{"compound": "Mo2Ru7Co", "space_group": "P3m1, no. 156", "method": "PET-OMat-S (machine-learned potential)", "energy of formation [eV per atom]": 0.06}
{"compound": "HfCoC2", "space_group": "P4/nmm", "method": "HSE", "remark": "doubtful: it includes the strain energy of another functional's geometry", "energy of formation [eV per atom]": -0.23}
{"compound": "LaIr2GeSi", "space_group": "I4mm, no. 107", "method": "r²SCAN", "energy of formation [eV per atom]": -1.00}
{"compound": "Ni5PbSi", "space_group": "P4/mmm, no. 123", "method": "TM", "energy of formation [eV per atom]": -0.14}
{"compound": "TiTa2C", "space_group": "Cmmm, no. 65", "method": "LDA", "remark": "doubtful: it includes the strain energy of another functional's geometry", "energy of formation [eV per atom]": -0.33}
{"compound": "LaYNi4Ga2", "space_group": "P-6m2, no. 187", "method": "mBEEF", "energy of formation [eV per atom]": -0.60}
{"compound": "V2AlC MAX phase", "space_group": "P63/mmc", "measured": "formation enthalpy = -188.3 kJ/mol (298 K, from measured equilibrium temperature)", "method": "SCAN", "remark": "doubtful: it includes the strain energy of another functional's geometry", "energy of formation [eV per atom]": -0.59}
{"compound": "TiNi4Al3", "space_group": "I4/mmm, no. 139", "method": "GGA-PBEsol", "energy of formation [eV per atom]": -0.65}
{"compound": "NOBr", "space_group": "Pnma, no. 62", "method": "HSE06+D3(BJ)", "energy of formation [eV per atom]": 0.08}
{"compound": "TaCoAl5", "space_group": "P4/mmm", "method": "PET-OMat-S (machine-learned potential)", "energy of formation [eV per atom]": -0.32}
{"compound": "FePt2", "space_group": "I41/amd", "method": "GGA-PBEsol", "remark": "not the ground state", "energy of formation [eV per atom]": -0.16}
{"compound": "ZrV3C2N2", "space_group": "P-6m2", "method": "PET-OMat-S (machine-learned potential)", "energy of formation [eV per atom]": -0.70}
{"compound": "MgLuNi4", "space_group": "F-43m, no. 216", "method": "PET-OMat-S (machine-learned potential)", "energy of formation [eV per atom]": -0.43}
{"compound": "Nb4ZrSTe9", "space_group": "Cm, no. 8", "method": "LDA", "remark": "doubtful: it includes the strain energy of another functional's geometry", "energy of formation [eV per atom]": -0.59}
{"compound": "KNaUCl6", "space_group": "Cm, no. 8", "measured": "KNaUCl6 (phase not stated): formation enthalpy = -452 kcal/mol (298 K)", "method": "HSE", "remark": "doubtful: it includes the strain energy of another functional's geometry", "energy of formation [eV per atom]": -2.10}
{"compound": "Na2HfTaO6", "space_group": "P4/mmm, no. 123", "method": "r²SCAN", "energy of formation [eV per atom]": -2.81}
{"compound": "Ca2CdZnO2S2", "space_group": "P3m1, no. 156", "method": "rVV10", "energy of formation [eV per atom]": -1.95}
{"compound": "CaPdAgSn2", "space_group": "I-4m2, no. 119", "method": "PET-OMat-S (machine-learned potential)", "energy of formation [eV per atom]": -0.44}
{"compound": "C8O4Te2", "space_group": "Pnnm, no. 58", "method": "GGA-PBEsol", "remark": "doubtful: it includes the strain energy of another functional's geometry", "energy of formation [eV per atom]": 0.10}
{"compound": "NbCuAl", "space_group": "Imma, no. 74", "method": "GGA-PBEsol", "energy of formation [eV per atom]": -0.32}
{"compound": "PbFeC2O6", "space_group": "R-3m, no. 166", "method": "optB88-vdW", "remark": "doubtful: it includes the strain energy of another functional's geometry", "energy of formation [eV per atom]": -1.41}
{"compound": "LiC2N3", "space_group": "Cmcm, no. 63", "method": "HSE06+D3(BJ)", "remark": "doubtful: it includes the strain energy of another functional's geometry", "energy of formation [eV per atom]": -0.08}
{"compound": "Mn4Fe8NiPd", "space_group": "C2, no. 5", "method": "MACE-MPA-0 (machine-learned potential)", "energy of formation [eV per atom]": 0.07}
{"compound": "alpha-UO3", "space_group": "P-3m1, no. 164", "measured": "UO3 (γ): formation enthalpy = -1223.8 kJ/mol (298.15 K)", "method": "SevenNet-0 (machine-learned potential)", "energy of formation [eV per atom]": -3.02}
{"compound": "AlSe", "space_group": "I4/mmm", "method": "MS0", "energy of formation [eV per atom]": -0.62}
{"compound": "CaAu4P2", "space_group": "R-3m", "method": "r²SCAN", "energy of formation [eV per atom]": -0.28}
{"compound": "GaBi", "space_group": "P2/m, no. 10", "method": "RPA@r2SCAN", "remark": "doubtful: it includes the strain energy of another functional's geometry", "energy of formation [eV per atom]": 0.16}
{"compound": "NaLaRuH6", "space_group": "F-43m, no. 216", "method": "SevenNet-0 (machine-learned potential)", "energy of formation [eV per atom]": -0.57}
{"compound": "V3NiN", "space_group": "Pm-3m, no. 221", "method": "RPA@r2SCAN", "remark": "doubtful: it includes the strain energy of another functional's geometry", "energy of formation [eV per atom]": -0.56}
{"compound": "AgCd2GaS4", "space_group": "Pm, no. 6", "method": "PET-MAD-S 1.6 (machine-learned potential)", "energy of formation [eV per atom]": -0.66}
{"compound": "TaWCN", "space_group": "P3m1", "method": "revTPSS", "remark": "doubtful: it includes the strain energy of another functional's geometry", "energy of formation [eV per atom]": -0.38}
{"compound": "Ti3Rh6Fe2Co", "space_group": "C2/m, no. 12", "method": "PET-OMat-S (machine-learned potential)", "energy of formation [eV per atom]": -0.49}